At the r²SCAN-L level, LiSnNO in Pmmn (same cell size and shape as LiTiNO) (remark: doubtful) shows a hole mass (harmonic mean over directions) of 1.079 m_e.

At the mBEEF level, NiWAs$_{2}$ in P6$_{3}$/mmc (same cell size and shape as NiWP$_{2}$) shows a computed band gap of 0.0 eV.

At the r²SCAN+rVV10 level, Na$_{2}$OsCl$_{6}$ in R$\bar{3}$ ((0001) in-plane biaxial strain of -1%) shows a net moment of 0.2 μB/atom.

According to PBEsol+SOC, CsCl-type RhIn in Pm-3m (+1.5% uniaxial strain along [111], other dimensions held) has a computed band gap of 0.0 eV.

According to PET-OMat-S (machine-learned potential), Ba2PdCu3Ga4 in P-4m2 (remark: doubtful: it relaxed to a cell whose proportions differ from the given one's by over 8%; without LO-TO splitting) has a top optical phonon of 186 cm-1.

According to MACE-MPA-0+D3(BJ) (machine-learned potential), CdHg$_{3}$MgTe$_{5}$ in R3m has an energy of formation of -0.3 eV/atom.

At the MACE-MPA-0 (machine-learned potential) level, TmZnAl in P63/mmc shows an energy of formation of -0.4 eV/atom.

At the HSE06 level, Ti$_{2}$Cu$_{3}$ in P4/nmm ([100], [001] shear strain component = +3.38%) shows a net moment of 0.1 μB/atom.

At the PBEsol level, Ba3SnO4 in Pmm2 shows an elastic Debye temperature of 272.1 K.

According to PBEsol, Ta$_{3}$Fe$_{5}$ in R32 has a density of states within about 0.2 eV of the Fermi level of 0.951 states/eV per atom, a spin polarisation near the Fermi level of -22.64 % and a largest spin moment on one atom of 1.483 μB.

According to r2SCAN, ZrAlGe in Cmcm has a density of 5.790 g/cm³, a mean distance to the nearest neighbour of 2.748 Å, a lattice constant a of 3.881 Å, a lattice constant b of 14.62 Å, a lattice constant c of 3.857 Å and a mean distance from the Zr site to its 12 nearest neighbours of 2.990 Å.

According to HSE06, Ca$_{2}$CrNbO$_{6}$ in C2/m has a net moment of 0.3 μB/atom.

At the HSE06 level, CdInPS in R3m shows a computed band gap of 1.6 eV.

At the PBEsol level, TiS in I4$_{1}$md shows a volume of 14 Å³/atom. Experimentally, TiS (R-3m) has a volume of 14.86 Å³/atom (diffraction).

According to HISS, AgGaS$_{2}$ in R$\bar{3}$m ([11$\bar{2}$0], [1$\bar{1}$00] shear strain component = +0.75%) (remark: doubtful) has a hole mass (harmonic mean over directions) of 0.546 m_e.

At the mBEEF level, Ti$_{3}$SeTe$_{5}$ in P3m1 ([1$\bar{1}$00], [11$\bar{2}$0] shear strain component = +3%) shows a computed band gap of 0.0 eV.

At the rVV10 level, Nb2CSe2 in R-3m (started as C2/m) shows an energy of formation of -0.8 eV/atom.

At the PBEsol level, Sc$_{2}$PtAl$_{4}$Sn$_{2}$ in I4/mmm shows a density of states within about 0.2 eV of the Fermi level of 0.383 states/eV per atom.

According to PBEsol+SOC, D03 Fe$_{3}$Si (spin-unpolarized) has a computed band gap of 0.0 eV. Experiment gives Fe3Si (Fm-3m) a band gap of 0 eV (metallic, no gap).

According to SevenNet-l3i5 (machine-learned potential), CaCuO$_{2}$ in Cmmm has an energy of formation of -1.7 eV/atom.

According to rMGGAC, WCr$_{2}$PtC in P4/mmm has a density of states within about 0.4 eV of the Fermi level of 0.612 states/eV per atom and a largest spin moment on one atom of 2.296 μB.

According to PET-OMat-S (machine-learned potential), Mn3Ni2Cu in P3m1 has a lowest optical phonon at the zone centre (negative if imaginary) of 70.38 cm⁻¹.

According to r2SCAN, Y$_{4}$AuAsSe$_{2}$ in Imma has a density of 6.569 g/cm³, a mean distance to the nearest neighbour of 2.896 Å, a lattice constant a of 8.253 Å, a lattice constant b of 11.65 Å and a lattice constant c of 8.258 Å.

At the r2SCAN level, Hf3FeRh2 in P4/mmm shows a density of states within about 0.2 eV of the Fermi level of 0.648 states/eV per atom, a spin polarisation near the Fermi level of 21.86 % and a largest spin moment on one atom of 1.615 μB.

According to r2SCAN, RbCuMnTe$_{2}$ in I$\bar{4}$m2 has a volume of 29 Å³/atom.

At the r2SCAN level, NiCo$_{6}$Ge in P$\bar{6}$m2 ((0001) in-plane biaxial strain of +0.75%) shows a net moment of 1.4 μB/atom.

At the PBEsol level, HfSnPt$_{2}$S$_{8}$ in C2/m (ordering with C2/m symmetry, 67% of pairs unlike) shows a volume of 21 Å³/atom.

At the PET-OMat-S (machine-learned potential) level, Ti$_{4}$MoPt$_{3}$ in P4/mmm shows an elastic constant C44 of 53.06 GPa and a Poisson's ratio (Hill average) of 0.374.

At the HSE06 level, CsErCdTe3 in Cmcm (+1.5% uniaxial strain along [001], other dimensions held) shows a net moment of 0.5 μB/atom.

According to rMS-RPBEl, AlB$_{2}$ in P6/mmm ([11$\bar{2}$0], [1$\bar{1}$00] shear strain component = +1.2%) has a density of states within about 0.2 eV of the Fermi level of 0.126 states/eV per atom, an energy relative to the unstrained cell of 0.926 meV/atom and a shear stress of 2.772 GPa.

According to HISS, Mn$_{2}$CrSiS$_{6}$ in R3 has a net moment of 1.2 μB/atom.

According to r²SCAN+rVV10, HfSi$_{3}$C$_{4}$ in Amm2 (Amm2 ordering) has an onset of strong absorption (10 per μm) of 2.973 eV, a reflectance at 589 nm of 28.91 %, a refractive index at 589 nm of 3.325, an extinction coefficient at 589 nm of 0.032, a refractive index at 193 nm of 2.777 and an extinction coefficient at 193 nm of 2.014.